Calculated properties

In2HgS4 [I-4]; SevenNet-0+D3(BJ) (machine-learned potential) (remark: without LO-TO splitting); highest zone-center phonon frequency: 306 cm-1
Pd3ScCd2 [P4/mmm]; r²SCAN (remark: without LO-TO splitting); highest zone-center phonon frequency: 249 cm-1
Sn2Co3Cr2 [R3m]; PET-OMat-S (machine-learned potential) (remark: without LO-TO splitting); highest zone-center phonon frequency: 259 cm-1
CuMo2Al3 [P4/mmm]; PET-OMat-S (machine-learned potential) (remark: without LO-TO splitting); highest zone-center phonon frequency: 348 cm-1
ZnZrPd2 [P63/mmc]; PET-OMAD-S (machine-learned potential) (remark: without LO-TO splitting); highest zone-center phonon frequency: 220 cm-1
GeSi3C3 [R3m]; SevenNet-0 (machine-learned potential) (remark: without LO-TO splitting); highest zone-center phonon frequency: 1039 cm-1
GaPtNiRu [F-43m]; MACE-MPA-0 (machine-learned potential) (remark: without LO-TO splitting); highest zone-center phonon frequency: 179 cm-1
PbCdNaSb [F-43m]; PBEsol (remark: without LO-TO splitting); highest zone-center phonon frequency: 138 cm-1
KO3I [P21/m]; PBEsol (remark: doubtful; without LO-TO splitting); highest zone-center phonon frequency: 773 cm-1
Ba2YNbO6 [Fm-3m], +2.4% biaxial strain in the (001) plane; AM05 (remark: without LO-TO splitting); highest zone-center phonon frequency: 774 cm-1; vs observed: unstrained Ba2YNbO6 (Fm-3m): highest zone-centre phonon = 806 cm⁻¹ (powder, Raman)
NbZrCrN3 [I4mm]; PBEsol (remark: without LO-TO splitting); highest zone-center phonon frequency: 716 cm-1
Cu3PdMg2 [R-3m]; EAM (force field) (remark: without LO-TO splitting); highest zone-center phonon frequency: 282 cm-1